First-principles data

| formula | space group | system | method | result | measured |
|---|---|---|---|---|---|
| cubic calcium titanate | - | - | vdW-DF-cx | volume 11.4 Å³/atom | CaTiO3 (Pnma): volume 11.18 Å³/atom (298 K, diffraction) |
| tetragonal sodium thioantimonate | - | - | MS2 | volume 23.0 Å³/atom | volume 23.39 Å³/atom (diffraction) |
| trirutile-type nickel tantalate | - | - | RPBE | longitudinal sound speed c<sub>l</sub> 5.78 km/s; transverse sound velocity 3.14 km/s; Debye temperature 448 K | - |
| Tl<sub>3</sub>CuNb<sub>2</sub>Se<sub>12</sub> | P2<sub>1</sub>/c, monoclinic | - | r2SCAN+D4 | volume 27.3 Å³/atom | volume 26.09 Å³/atom (175 K, diffraction) |
| BaLa<sub>2</sub>In<sub>2</sub>Se<sub>7</sub> | Pbam, orthorhombic | based on the r²SCAN-rVV10 crystal structure | HSE06 with spin-orbit coupling | theoretical band gap E<sub>g</sub> 1.47 eV | - |
| lithium azide (LiN<sub>3</sub>) | C2/m, monoclinic | - | DFT (PBEsol) | volume 10.6 Å³/atom | - |
| KBaB<sub>5</sub>O<sub>9</sub> | P2<sub>1</sub>/c, monoclinic | at the r²SCAN equilibrium geometry | HLE17 | theoretical smallest direct gap 6.69 eV | - |
| zircon-type europium orthovanadate | - | - | r2SCAN meta-GGA | net magnetic moment μ 1.00 μB/atom | - |